Simulation summary

| crystal | symmetry | theory | remark | volume per atom [Å^3/atom] | measured |
|---|---|---|---|---|---|
| Cu2AlFeS4 | I-4 | PBEsol | - | 17.8 | - |
| VPd2Zn | P4/mmm | SevenNet-l3i5 (machine-learned potential) | - | 14.5 | - |
| E-phase TiNiSi | - | PBEsol | - | 12.8 | volume 13.19 Å³/atom (diffraction) |
| Sc2Rh4Pt2B | I4/mmm | SevenNet-0 (machine-learned potential) | - | 14.9 | - |
| Y3AsS2 | Immm | SevenNet-l3i5 (machine-learned potential) | - | 22.4 | - |
| TaWN | P4/nmm | PBEsol | - | 12.3 | - |
| CuAuInAlTe4 | I-4 | Hartree-Fock | - | 33.7 | - |
| Ag2Sc2CdInAl2 | Cmmm | PET-MAD-S 1.6 (machine-learned potential) | - | 19.3 | - |
| Nb5V | C2/m | PET-OMAD-S (machine-learned potential) | - | 16.8 | - |
| ordered Mg0.5Zn0.25Hg0.25SiAs2 | Pm | SevenNet-0 (machine-learned potential) | - | 24.4 | - |
| ordered Ba2.5Sr1.5CaZn | Imm2 | r2SCAN | - | 48.3 | - |
| TaWAu | P4/nmm | EAM (force field) | doubtful: it relaxed to a cell whose proportions differ from the given one's by over 8% | 17.3 | - |
| GaSn2Sb | I-42d | r2SCAN | - | 32.3 | - |
| YSc5SiSe3S2 | Cm | r2SCAN | - | 20.3 | - |
| Sr12Ag2MgIn | Cmmm | PBEsol | doubtful: it relaxed to a cell whose proportions differ from the given one's by over 8% | 41.3 | - |
| LaRhSi2 | Cmcm | PET-OMat-S (machine-learned potential) | - | 19.4 | - |